Computed values

Calculations on trigonal ordered CdTe$_{0.8}$Se$_{0.2}$ [P3m1, trigonal] with HSE06+D3 yield a volume of 32 Å³/atom.
With r2SCAN meta-GGA, we obtain for orthorhombic MgIn$_{2}$GeN$_{4}$ [Pmn2$_{1}$, orthorhombic] a volume of 14 Å³/atom.
With r2SCAN meta-GGA, we obtain for Sr2GeN2 [P42/mbc] (no spin) a volume of 19 Å³/atom. In the lab, Sr2GeN2 (P42/mbc) shows a volume of 18.74 Å³/atom (diffraction).
With r²SCAN+rVV10, we obtain for chalcopyrite AgGaSe$_{2}$ a volume of 25 Å³/atom. Experimentally, AgGaSe2 (I-42d) has a volume of 24.26 Å³/atom (diffraction).
With HSE06 hybrid DFT, we obtain for La7InTa8O8N16 [Cm] a volume of 13 Å³/atom.
Calculations on Sc2S [P63/mmc] with r2SCAN meta-GGA yield a volume of 21 Å³/atom.
With r²SCAN+U+rVV10, we obtain for tetragonal CdNi$_{2}$O$_{4}$ [I4$_{1}$/amd, tetragonal] a volume of 11 Å³/atom.
Calculations on triclinic Mg$_{7}$TcBe$_{8}$Si$_{16}$P$_{32}$ [P1, triclinic] with r2SCAN meta-GGA yield a volume of 19 Å³/atom.
Calculations on monoclinic Co$_{4}$Rh [P2$_{1}$/m, monoclinic] with r2SCAN meta-GGA yield a volume of 11 Å³/atom.
Calculations on trigonal HgMnTeO$_{6}$ [P312, trigonal] with HSE06 hybrid DFT yield a volume of 12 Å³/atom.
Calculations on rhombohedral TiV$_{2}$C$_{2}$ [R$\bar{3}$m, rhombohedral] with r2SCAN meta-GGA yield a volume of 11 Å³/atom.
With r2SCAN meta-GGA, we obtain for cubic YTh$_{3}$As$_{4}$ [Pm$\bar{3}$m, cubic] a volume of 27 Å³/atom.
Calculations on CaThSb2 [R-3m] with r²SCAN+rVV10 yield a volume of 33 Å³/atom.
With r2SCAN meta-GGA, we obtain for tetragonal Pd$_{5}$PbP [P4/mmm, tetragonal] a volume of 16 Å³/atom.
Calculations on trigonal Ca$_{8}$HfTi$_{7}$Te$_{8}$O$_{48}$ [P312, trigonal] with HSEsol yield a volume of 13 Å³/atom.
Calculations on Ag26ZnF27 [Fm-3m] with r2SCAN meta-GGA yield a volume of 15 Å³/atom.
With r2SCAN meta-GGA, we obtain for monoclinic RbTa$_{3}$O$_{8}$ [P2$_{1}$/m, monoclinic] (spin polarisation off) a volume of 16 Å³/atom.
Calculations on tetragonal AgZn$_{2}$AlS$_{4}$ [I$\bar{4}$2m, tetragonal] with r2SCAN meta-GGA yield a volume of 20 Å³/atom.
Calculations on orthorhombic ordered GeTe$_{0.25}$Se$_{0.75}$ [Pmn2$_{1}$, orthorhombic] with r²SCAN+rVV10 yield a volume of 24 Å³/atom.
With r²SCAN+rVV10, we obtain for La4Rh3 [I-43d] a volume of 25 Å³/atom. Measurements on it find a volume of 25.70 Å³/atom (diffraction).
With r2SCAN meta-GGA, we obtain for monoclinic Zr$_{15}$IrSi$_{16}$ [C2, monoclinic] a volume of 17 Å³/atom.
Calculations on cubic Dy$_{6}$Mn$_{23}$ [Fm$\bar{3}$m, cubic] with r2SCAN meta-GGA yield a volume of 18 Å³/atom.
With HSE06 hybrid DFT, we obtain for tetragonal Si$_{2}$BP [I$\bar{4}$2d, tetragonal] a volume of 15 Å³/atom.
With r2SCAN meta-GGA, we obtain for Gd3AlN [Pm-3m] a volume of 23 Å³/atom.
Calculations on tetragonal AgInSe$_{2}$ with r²SCAN+rVV10 yield a volume of 28 Å³/atom. In the lab, AgInSe2 (I-42d) shows a volume of 27.27 Å³/atom (diffraction).
With r²SCAN+rVV10, we obtain for Na5UO2(HSO4)(SO4)3·H2O [P-1] a volume of 12 Å³/atom. When Na5UO2(HSO4)(SO4)3·H2O (P-1) is measured, the volume is 12.53 Å³/atom (293 K, diffraction).
With r²SCAN+rVV10, we obtain for monoclinic CuC$_{3}$N$_{7}$H$_{2}$ [P2$_{1}$/c, monoclinic] a volume of 10 Å³/atom. As measured, it has a volume of 10.47 Å³/atom (296 K, diffraction).
With r²SCAN+rVV10, we obtain for orthorhombic ZrMnAs [Pnma, orthorhombic] a volume of 16 Å³/atom.
With r2SCAN meta-GGA, we obtain for tetragonal CoPd$_{8}$ [I4/mmm, tetragonal] a volume of 15 Å³/atom.
Calculations on ZnTiN2 [R-3m] with r2SCAN meta-GGA yield a volume of 10 Å³/atom.
With r2SCAN meta-GGA, we obtain for tetragonal HfCoGa$_{5}$ [P4/mmm, tetragonal] a volume of 16 Å³/atom.
Calculations on orthorhombic MgSiO$_{3}$ [Pbcn, orthorhombic] with r2SCAN meta-GGA yield a volume of 11 Å³/atom. Experimentally, it has a volume of 10.76 Å³/atom (298 K, diffraction).